Simulation summary

Q: What does mBJ give for hexagonal AlGaO6Sc2 (P-6m2)?
A: The harmonic average of the effective mass of holes over crystal directions is 1.477 m0.

Q: What does PBEsol give for orthorhombic C4Cr3Ni (Pmmm) (remark: doubtful: it includes the strain energy of another functional's geometry)?
A: The formation energy is 0.3 eV/atom.

Q: What does rSCAN give for rhombohedral Bi?
A: The mean density of states in a window of roughly ±0.2 eV centred on EF is 0.078 states/eV per atom.

Q: What does PBE+U give for hexagonal Co2F9FeK3 (P63/mmc)?
A: The formation energy is -2.7 eV/atom.

Task: estimate the rev-vdW-DF2 result for hexagonal CdGeN2 (P-6m2).
Answer: mean density of states in a window of roughly ±0.2 eV centred on EF 0.574 states/eV per atom

In the lab, SrTiO3 (cubic perovskite, Pm-3m) at ambient pressure shows a smallest direct gap of 3.77 eV (single crystal, 300 K, spectroscopic ellipsometry).
Q: What does PBEsol give for cubic SrTiO3 (Pm-3m) (at 1.5 GPa)?
A: The calculated smallest direct gap is 2.176 eV.

Task: estimate the PET-MAD-S 1.6 (machine-learned potential) result for YAg2AlH8 (I-4).
Answer: lowest optical phonon frequency at Γ (imaginary shown as negative) 53.47 cm⁻¹

Q: What does rev-vdW-DF2 give for trigonal Se2Te2WZr (P3m1) (on the lattice of WReSe2Te2)?
A: The average distance from each atom to its closest neighbor is 2.681 angstrom and the average nearest-neighbor distance at the 6-coordinate Zr site is 2.718 angstrom.

Task: estimate the PBEsol+D3(BJ) result for monoclinic Cd4S3Se (Pm).
Answer: V/N 25 Å3/atom

Task: estimate the PBEsol result for a two-dimensional structure of Sb2SnTe4 (-1% biaxial strain in its plane).
Answer: calculated smallest direct gap 0.747 eV

Q: What does PET-OMat-S+D3(BJ) (machine-learned potential) give for trigonal MoS3TeW (P3m1) (+3% biaxial strain in the (0001) plane, other dimensions held) (remark: without LO-TO splitting)?
A: The highest optical phonon frequency at Γ is 432 cm⁻¹.

Q: What does r2SCAN give for tetragonal DyNbO4 (I41/amd) (remark: doubtful: it includes the strain energy of another functional's geometry)?
A: The formation energy is -3.2 eV/atom.

Q: What does MACE-MPA-0 (machine-learned potential) give for trigonal Ga4InN6Sc (P3m1)?
A: The formation energy is -0.6 eV/atom.

Task: estimate the r²SCAN+rVV10 result for In3GaSe3S (P3m1) (+3% biaxial strain in the (0001) plane, other dimensions held).
Answer: harmonic average of the effective mass of holes over crystal directions 0.192 m0, strain energy per atom 15.13 meV/atom and average in-plane stress (tensile positive) 2.764 GPa

Q: What does PBE+D3(BJ) give for monoclinic SSeSn (C2/m)?
A: The mass density is 5.270 g cm⁻³, the average distance from each atom to its closest neighbor is 2.630 angstrom, the unit-cell parameter a is 24.58 angstrom, the cell parameter along the b axis is 3.760 angstrom, the lattice parameter c is 6.491 angstrom and the lattice parameter β (conventional cell) is 105.1 degrees.

Experiment gives unstrained FeSi (B20, P213) a band gap of 0.06 eV (approximate value).
Task: estimate the GW (G₀W₀@PBEsol) result for ε-FeSi (P213) (+1.6% uniaxial strain along [111]) (remark: doubtful: the gap is so narrow that the bands may be crossed or inverted).
Answer: calculated band gap 0.1 eV